DFT results

Formula & Space group & Theory & Remark & Optical dielectric constant & experiment \\
\hline
cubic ordered Si$_{0.5}$Ge$_{0.5}$ & F$\bar{4}$3m & DFT (r2SCAN) & a coarse k-mesh leaves it low & 12.1 & - \\
InN & P63mc & hybrid DFT (HSE06) & a coarse k-mesh leaves it low & 6.8 & InN (wurtzite, P63mc): electronic permittivity 8.4 (300 K) \\
cubic BeSe (beryllium selenide) & F$\bar{4}$3m & DFT (r2SCAN) & a coarse k-mesh leaves it low & 5.5 & electronic permittivity 6.1 \\
tetragonal AgAlTe$_2$ (silver aluminium telluride) & I$\bar{4}$2d & DFT (r2SCAN) & a coarse k-mesh leaves it low & 7.3 & - \\
tetragonal CuGaS$_2$ (copper gallium disulfide) & I$\bar{4}$2d & DFT (r2SCAN) & a coarse k-mesh leaves it low & 7.2 & electronic permittivity 6.15 (chalcopyrite) \\
cubic AlSb (aluminium antimonide) & F$\bar{4}$3m & DFT (r2SCAN) & a coarse k-mesh leaves it low & 9.9 & electronic permittivity 9.88 (cubic) \\
CuGaTe2 & I-42d & DFT (r2SCAN) & a coarse k-mesh leaves it low & 10.4 & electronic permittivity 8 (298 K, from refractive index squared) \\
orthorhombic CaSnO$_3$ (calcium tin oxide) & Pnma & DFT (r2SCAN) & a coarse k-mesh leaves it low & 3.9 & - \\
cubic BP (boron monophosphide) & F$\bar{4}$3m & DFT (r2SCAN) & a coarse k-mesh leaves it low & 8.6 & electronic permittivity 8.2 (zinc-blende) \\
Ga2O3 & C2/m & DFT (r2SCAN) & a coarse k-mesh leaves it low & 3.8 & Ga2O3 (β, C2/m): electronic permittivity 3.57 \\
AgAlS2 & I-42d & DFT (r2SCAN) & a coarse k-mesh leaves it low & 5.2 & - \\
cubic CuCl (cuprous chloride) & F$\bar{4}$3m & DFT (r2SCAN) & a coarse k-mesh leaves it low & 4.5 & electronic permittivity 3.6 (γ) \\
cubic CdTe (cadmium(II) telluride) & F$\bar{4}$3m & DFT (r2SCAN) & a coarse k-mesh leaves it low & 7.2 & electronic permittivity 7.2 (zincblende, 300 K) \\
cubic BaSnO$_3$ (barium tin oxide) & Pm$\bar{3}$m & DFT (r2SCAN) & a coarse k-mesh leaves it low & 4.3 & electronic permittivity 3.39 (cubic perovskite, single crystal) \\
MgSiAs2 & I-42d & DFT (r2SCAN) & a coarse k-mesh leaves it low & 8.3 & - \\
InGaP2 & P-4m2 & DFT (r2SCAN) & a coarse k-mesh leaves it low & 9.3 & - \\